Simulation summary

Mg$_3$Pd$_6$Ag$_2$Au (C2/m), (001)-plane biaxial strain: +1.6% | AM05 | mean density of states in a window of roughly ±0.4 eV centred on E$_F$ 0.404 states/eV per atom
RhAsSe (P213), at 10 GPa | TASK | calculated minimum vertical band gap 1.797 eV
Ba2HgCu (R3m) | TASK | calculated bandgap energy 0.00 eV
ZrTiS$_4$ (Imma) | WC (remark: doubtful: it includes the strain energy of another functional's geometry) | mixing energy relative to TiS$_2$ and ZrS$_2$ in the Fd$\bar{3}$m structure 10.65 meV atom⁻¹
Ti4ZrN4 (I4/m), -3% biaxial strain in the (001) plane | MACE-MPA-0 (machine-learned potential) | elastic strain energy 34.16 meV atom⁻¹ | direction-averaged in-plane stress σ$_{ip}$ (positive for tension) -17.41 GPa
PNO$_2$F$_6$ (Cmmm), 1.5 GPa | HSE06+D3 | average volume per atom 11.3 Å3/atom
YCuSn (P4/nmm) | HSE06 (remark: without LO-TO splitting) | maximum zone-center phonon frequency (no LO-TO splitting) 188 1/cm
Bi2N (I41/amd) | r2SCAN | average volume per atom 21.4 Å3/atom
LaAu4 (I4/mmm) | r²SCAN+D4+SOC | calculated bandgap energy 0.00 eV
BeZnTe$_2$ (P$\bar{4}$m2) | PBEsol (remark: without LO-TO splitting) | maximum zone-center phonon frequency (no LO-TO splitting) 470 1/cm
NaAgTe (Cmme) | PET-MAD-S 1.6+D3(BJ) (machine-learned potential) | average volume per atom 30.1 Å3/atom
Pb$_2$Zn$_3$Se$_4$Te (R3m) | r²SCANh | calculated minimum vertical band gap 1.360 eV
In$_2$GaPSb$_2$ (P$\bar{4}$m2) | PET-OMat-S (machine-learned potential) | softest optical mode frequency at q = 0 (negative if unstable) 33.77 1/cm
Ta$_3$Mo (Immm) | HSE06 | calculated bandgap energy 0.00 eV
Sn$_2$Ge$_9$Si (P3m1) | optB86b-vdW (remark: doubtful: it includes the strain energy of another functional's geometry) | formation energy from the elements 0.05 eV per atom
HfSi2 (P6222) | PET-MAD-S 1.6 (machine-learned potential) | average volume per atom 16.1 Å3/atom [expt.: HfSi2 (Cmcm): volume 16.23 Å³/atom (diffraction)]
ZnAlBO4 (I-4), +1.6% biaxial strain in the (001) plane | DD-r²SCANH | calculated bandgap energy 7.91 eV
Tl$_2$FBr (R$\bar{3}$m) | PBEsol | bulk modulus 29 GPa
Pt$_3$SeS$_5$ (R3) | r²SCAN+D3(BJ) (remark: without LO-TO splitting) | maximum zone-center phonon frequency (no LO-TO splitting) 357 1/cm
W$_2$NbMo$_5$ (C2/m) | PBEsol | bulk resistivity at room temperature 4.6 uOhm cm
Y$_2$HfN$_3$ (I4/mmm) | HSE06 | formation energy from the elements -1.81 eV per atom
ZrSnO$_4$ (I$\bar{4}$m2) | HSE06 | calculated minimum vertical band gap 5.258 eV
PtAu5 (C2/m), at 8 GPa | PET-MAD-S 1.6 (machine-learned potential) | average volume per atom 16.4 Å3/atom
CaCd$_4$Zn$_2$ (I4/mmm) | HSE06 | average volume per atom 21.4 Å3/atom